## Ti6Al2P (P-62m, hexagonal), neutral Al-on-Ti antisite (AlTi) (14-fold site), 54-atom supercell
DFT-PBEsol results
density of states within about 0.4 eV of the Fermi level: 0.922 states/eV per atom

## Ir2RhNiAl4 (P4mm, tetragonal), neutral Ni-on-Ir antisite (NiIr) (8-fold site), 32-atom host supercell, chemical potentials taken from the elemental phases
DFT (LDA) results
remark: doubtful: it includes the strain energy of another functional's geometry
defect formation energy: 0.78 eV

## Ga4Ta3NbO16 (C2)
DFT-r2SCAN results
energy of formation: -2.69 eV/atom

## Sr2Sn3O8 (C2/m, monoclinic)
AM05 results
calculated band gap: 2.46 eV

## TiNb15 (Pm-3m, cubic), neutral Nb-site vacancy (VNb) (site 3 of 4), 32-atom supercell
AM05 results
density of states within about 0.4 eV of the Fermi level: 1.263 states/eV per atom

## Sn6Ge5Si (P3m1, trigonal), neutral Ge-site vacancy (VGe) (site 1 of 5), 36-atom supercell
DFT-HSE06 results
density of states within about 0.4 eV of the Fermi level: 0.184 states/eV per atom

## Sr2MgAg4Ga3 (P-4m2, tetragonal), neutral Ga self-interstitial (Ga(i)), 30-atom supercell
DFT-r2SCAN results
density of states within about 0.4 eV of the Fermi level: 0.446 states/eV per atom

## BaSrBiF2 (I4mm, tetragonal)
SevenNet-0 (machine-learned potential) results
elastic constant C44: 14.99 GPa
Poisson's ratio (Hill average): 0.311
longitudinal speed of sound in a polycrystal: 3.013 km/s
transverse speed of sound in a polycrystal: 1.578 km/s
elastic Debye temperature: 175.9 K

## SrAuAl (Pnma, orthorhombic)
MACE-MPA-0 (machine-learned potential) results
energy of formation: -0.60 eV/atom

## AlBAs2 (P-4m2, tetragonal), C at the B position (CB), 1 in every 8 substituted
r2SCAN+D3(BJ)-ATM results
remark: doubtful
net spin moment of the cell: 0.333 μB
largest spin moment on one atom: 0.045 μB

## MgSbSe2I (C2/m, monoclinic), (010)-oriented surface, 6.1 Å thick layer
DFT-PBEsol results
surface energy: 0.55 J/m2

## PdSeO3 (palladium(II) selenite) (C2/m, monoclinic)
DFT-HSE06 results
calculated band gap: 2.51 eV
experimental value: PdSeO3 (P21/m): optical gap = 2.71 eV (nanostructure, 2 layers, UV-vis absorption)